DFT results

BaTiNb2O8 (space group P-3m1) by r²SCAN+D3(BJ) → ⟨ε∞⟩ 3.879, polarization-averaged long-wavelength refractive index 1.970, birefringence Δn (ne − no) -0.065
RbNaMg2P2 (space group P4mm) by PBEsol → incompressibility 25 GPa
Hf2TaMo3 (space group P4mm) by r2SCAN → ρ × λ parallel to the c axis 20.31 10⁻¹⁶ Ω m²
alpha-Bi2Te3, -3.6% uniaxial strain along [1-100], other dimensions held by GFN1-xTB (tight binding) → lowest zone-center optical phonon frequency (negative if imaginary) 46.22 cm⁻¹
Po3SeS5 (space group P1) by rVV10 → hole effective mass (harmonic mean over directions) 0.234 m_e, arithmetic mean of the Voigt and Reuss shear moduli 16.66 GPa, Hill-averaged Young's modulus 42.46 GPa, highest Gamma-point phonon wavenumber of the calculated cell 366.1 cm⁻¹, formation energy referenced to the C2/m phases of PoSe2 and PoS2 3.894 meV/atom, polycrystalline Poisson's ratio ν (Hill average) 0.274
BaTiMnAs2O (space group Pmmm) by PBEsol → mean density of states in a window of roughly ±0.4 eV centred on EF 0.565 states/eV per atom, spin polarisation in the vicinity of the Fermi level -5.96 %, highest Gamma-point phonon wavenumber of the calculated cell 610.9 cm⁻¹, highest spin moment of any atom 2.757 Bohr magnetons
ordered In0.2Al0.8P (space group I-4) by r2SCAN → calculated smallest direct gap 2.429 eV
TiPtSi (space group F-43m) by RPA@r²SCAN → formation energy -0.92 eV atom⁻¹
Ti2CrN (space group R-3m) by r2SCAN (remark: without LO-TO splitting) → ω_max(Γ) 567 cm⁻¹
ScSI (space group R-3m) by TM → electron effective mass 2.28 m_e
InAl2PAs2 (space group P3m1), +2% uniaxial strain along [0001] by PBEsol → elastic strain energy 3.464 meV/atom, stress along the uniaxial loading direction (positive for tension) 2.364 GPa
BiTe (space group Fm-3m) by r²SCAN+SOC → mean atomic volume 34.9 Å^3/atom; vs measured: volume 33.85 Å³/atom (diffraction)
alpha-SnS (space group Pnma), -2.25% biaxial strain in the (001) plane by CAM-B3LYP → calculated smallest direct gap 4.236 eV; vs measured: unstrained SnS (orthorhombic, Pnma): smallest direct gap 1.3 eV (bulk)
TaCu2Al3 (space group P4/mmm), on the lattice of TaCu2Zn3 by HSE06 → calculated bandgap 0.00 eV
B2NP (space group I-42d) by LAK (remark: doubtful) → electron effective mass 0.40 m_e
SnPb2O4 (space group P1), +3% biaxial strain in the (001) plane by LDA → mean atomic volume 17.3 Å^3/atom
Rb2AsOF5 (space group I4mm), -0.5% biaxial strain in the (110) plane by PBEsol → calculated smallest direct gap 3.443 eV
TiPtSTe3 (space group Pm) by vdW-DF2 → calculated bandgap 0.00 eV
MgInP (space group P3m1) by LDA → mean density of states in a window of roughly ±0.2 eV centred on EF 0.168 states/eV per atom, ⟨vF⟩ 7.286 10⁵ m/s
Ni2S (space group Cmcm), on the lattice of Ni2Se by HSEsol → calculated bandgap 0.00 eV
Pb2CdI6 (space group P-31m), -0.75% biaxial strain in the (0001) plane by rVV10 → elastic strain energy 0.454 meV/atom, avg. in-plane stress (+ = tension) -0.239 GPa
RbLuTe2 (space group R-3m) by PET-OMAD-S+D3(BJ) (machine-learned potential) (remark: without LO-TO splitting) → ω_max(Γ) 140 cm⁻¹
InAl2P3 (space group I-4m2), on the lattice of InAl2As3 by GLLB-SC → calculated bandgap 2.65 eV
NbTi2C2N (space group Amm2) by PBEsol → mean density of states in a window of roughly ±0.2 eV centred on EF 0.891 states/eV per atom, arithmetic mean of the Voigt and Reuss shear moduli 88.70 GPa, Hill-averaged Young's modulus 238.6 GPa, polycrystalline Poisson's ratio ν (Hill average) 0.345, longitudinal sound speed in the polycrystalline material 7.929 km/s, transverse elastic wave velocity in the polycrystal 3.857 km/s